First-principles data

| compound | space group | system | functional | computed bandgap energy [eV] | measured |
|---|---|---|---|---|---|
| InGaN2 | P3m1 | +0.5% uniaxial strain along [0001] | HSE06@PBE | 1.24 | In0.5Ga0.5N (alloy, wurtzite, P63mc): band gap 1.75 eV (film, 295 K, optical absorption) |